Simulation summary

[LDA] HfTeSe in P3m1, no. 156, sulfur incorporated on the selenium sublattice, substitution level 1/9 (remark: doubtful: it includes the strain energy of another functional's geometry): substitution energy = -0.7 eV
[PBEsol] ordered Hf0.5Ti0.5O2 in I-4m2, no. 119, gallium incorporated on the titanium sublattice, (001)-oriented, in-plane biaxial strain of -1.6%, 1 of 5 sites doped: lattice constant a = 3.823 Å, lattice constant c = 10.24 Å, mean distance from the doped site to its 6 nearest neighbours = 1.978 Å, change in volume per atom = 0.080 %
[HSE06@PBE] GaAlAs2 in Pmn21, (110) surface, 10.8 Å film: ionization energy = 5.2 eV
[PBE+D3(BJ)] AlGa2N3(010) slab in Imm2, no. 44, 18.9 Å thick: calculated smallest direct gap = 2.312 eV; vs experiment: AlGa2N3 (alloy, P63mc): band gap = 4.09 eV (film, photoluminescence peak)
[PBEsol] Ti2SO in Imm2, (010) surface, 6.1 Å film: mean distance to the nearest neighbour = 2.078 Å, distance between the film's outermost nuclei = 4.472 Å, shortest distance between two atoms = 1.957 Å
[LAK] Pt3InAgO8 in R3m, no. 160, neutral oxygen vacancy (site 4 of 4), supercell of 26 atoms: calculated widest gap near the Fermi level = 0.656 eV, calculated gap between filled and empty levels = 0.656 eV
[MACE-MPA-0 (machine-learned potential)] TiSiC2 in R3m, neutral Ti vacancy, 28-atom cell, from the pure elements: defect formation energy = 5.3 eV
[PET-OMat-S (machine-learned potential)] ε-tantalum nitride in P-62m, no. 189: energy of formation = -1.2 eV/atom; vs experiment: TaN (phase not stated): formation enthalpy = -252.3 kJ/mol (298 K)